Benchmark for EuCu3Fe4O12 (Im-3)

Band gap. Calculations give 0.00 eV with r²SCAN, 2.00 eV with HSE and 0.12 eV with r2SCAN+U. Experiment gives 0.12 eV (A-site ordered quadruple perovskite, low-temperature antiferromagnetic insulator, ceramic, infrared reflectivity).

Volume. Calculations give 10.08 Å³/atom with r2SCAN+U and 9.71 Å³/atom with r²SCAN. Experiment gives 9.87 Å³/atom (300 K, diffraction) and 10.02 Å³/atom (100 K, diffraction).